First-principles data

## orthorhombic FeCo3Ni2Zn2N2 (space group Fmmm)
r²SCAN results
remark: doubtful: the cell and its end members may not have kept one structure
energy of mixing from Fe2NiZnN and Co2NiZnN in the P4/mmm structure: -8.746 meV/atom

## hexagonal NaGeSb (space group P63mc), +2% biaxial strain parallel to (0001), zero out-of-plane strain
HSE06 results
calculated smallest direct gap: 0.547 eV
energy relative to the unstrained cell: 6.390 meV/atom
mean in-plane stress, positive in tension: 1.738 GPa

## wurtzite BP (space group P63mc), +1.6% uniaxial strain along [11-20]
PET-OMat-S (machine-learned potential) results
lowest optical phonon at the zone centre (negative if imaginary): 214.4 cm⁻¹

## trigonal CsGeSbI6 (space group P312)
mTASK results
remark: doubtful
mean electron mass: 3.28 m_e

## monoclinic Ba2Ca2IBr7 (space group Cm)
PET-OMat-S+D3(BJ) (machine-learned potential) results
remark: without LO-TO splitting
top optical phonon: 200 cm-1

## rhombohedral ordered Mg0.5Cd0.5Se (space group R3m)
HSE06 results
calculated smallest direct gap: 2.284 eV

## hexagonal Pd6Ge2Si (space group P-62m)
HSE06 results
density of states within about 0.2 eV of the Fermi level: 0.168 states/eV per atom

## Cs2KCuF6 double perovskite, -2.4% equibiaxial strain in (111)
r²SCAN results
largest spin moment on one atom: 1.229 μB
energy relative to the unstrained cell: 4.315 meV/atom
mean in-plane stress, positive in tension: -1.642 GPa

## tetragonal HgCdC4N4S4 (space group I-4), uniaxial strain ∥ [100]: -1.5%
SCAN0 results
calculated band gap: 4.48 eV
experiment: unstrained HgCdC4N4S4 (I-4): band gap = 3.27 eV

## tetragonal Ta2Pd (space group I4/mmm)
optB86b-vdW results
volume: 16.8 Å³/atom

## monoclinic InGa2BAsP3 (space group Cm)
r²SCAN results
mean distance from As to its nearest neighbour: 2.071 Å
mean distance from P to its nearest neighbour: 2.187 Å

## TiSi2C3 (space group P3m1), -1% uniaxial strain along [0001]
TM results
volume: 11.1 Å³/atom